Simulation summary

crystal  symmetry  case  theory  remark  volume [Å^3/atom]  experiment
Sn3Bi2  Pn-3m  +1.5% uniaxial strain along [111]  DFT-PBE  -  39.2  -
yttrium ruthenium phosphide (YRu2P2)  I4/mmm  uniaxial strain ε = +1% along [001]  PET-OMat-S (machine-learned potential)  -  15.8  -
lithium lanthanum vanadium arsenide (LiLaVAs2)  Pmmm  ISPIN = 1  DFT-PBEsol  -  18.6  -
indium gallium selenide (InGaSe2)  P4/mmm  -  DFT-PBEsol  -  22.5  -
Hf2CN  P4/mmm  (001) plane strained biaxially by -2.4%  revTPSS  -  11.4  -
chalcopyrite CuInSe2  I-42d  -  DFT-PBE  -  25.3  volume 24.26 Å³/atom (diffraction)
copper iron phosphide (CuFeP)  P-62m  at a pressure of 6 GPa  DFT-PBE  -  11.5  -
WMo3S7Te  P3m1  -  MACE-MPA-0+D3(BJ) (machine-learned potential)  -  18.4  -
AgAuB4C4  P2/m  -  DFT-PBE  -  11.8  -
cubic perovskite lead titanate  -  -  WC  -  12.2  PbTiO3 (P4mm): volume 12.66 Å³/atom (90 K, diffraction)
SiGe  P63mc  -1.5% biaxial strain in the (0001) plane  DFT (LDA)  -  20.1  -
Sr2H2ClBr  P4mm  uniaxial strain ε = +0.8% along [100]  PET-MAD-S 1.6+D3(BJ) (machine-learned potential)  -  20.5  -
Ca3AsSb  Pmm2  -  vdW-DF-cx  -  35.5  -
intermetallic HgBi2  Fmmm  -  DFT-PBEsol  -  29.4  -
PtNi2GeSi2  Pmm2  at a pressure of 8 GPa  DFT-PBEsol  -  12.4  -
GeSnC2  R3m  -  DFT-PBE  -  14.8  -
cubic europium titanate  -  -  CHGNet 0.3.0 (machine-learned potential)  -  12.2  volume 11.91 Å³/atom (diffraction)
Zn10SSe8Te  Cm  (001) plane strained biaxially by -3%  PBE+D3(BJ)  -  22.1  -
In7GaTeSe7  P3m1  -  vdW-DF-C09  -  29.2  -
zinc blende indium nitride  -  -  DFT (LDA)  -  15.0  InN (P63mc): volume 15.39 Å³/atom (diffraction)
SiGe9  Imm2  -0.5% biaxial strain in the (100) plane  DFT-PBEsol  -  22.5  -
Pt4GeV  P-6m2  (0001) plane strained biaxially by +2.4%  AM05  -  15.1  -
As2P5I3  Cm  at a pressure of 8 GPa  DFT (LDA)  -  20.5  -
scandium aluminate  R3c  -  MACE-MPA-0 (machine-learned potential)  -  10.0  ScAlO3 (Pnma): volume 9.30 Å³/atom (283 K, diffraction)
GaInAsBi  Pmm2  -  PET-OMat-S (machine-learned potential)  -  31.6  -
Si5C4Ge  R3m  -  rVV10  doubtful: the cells may differ in a second way, such as a distortion that only some of them made, so their differences needn't come from the stated change  13.2  -
Sn2Mo2SSe7  P3m1  -  rev-vdW-DF2  -  22.8  -
silver indium gallium telluride (Ag2InGaTe4)  Ama2  (001) plane strained biaxially by +1%  DFT-PBE  -  33.9  -
B2 IrAl  -  at a pressure of 2 GPa  DFT-PBE  -  13.6  -
intermetallic Al3In  I4/mmm  (001) plane strained biaxially by +2%  DFT (LDA)  doubtful: the k-mesh, or the interpolation on it, may be too coarse  18.4  -
silver palladium oxide (Ag2PdO2)  Immm  (001) plane strained biaxially by +3.6%  DFT-PBE  -  14.6  unstrained Ag2PdO2 (Immm): volume 13.56 Å³/atom (diffraction)
ZrSSe  C2/m  +0.75% uniaxial strain along [010]  PBE+D3(BJ)  -  23.3  -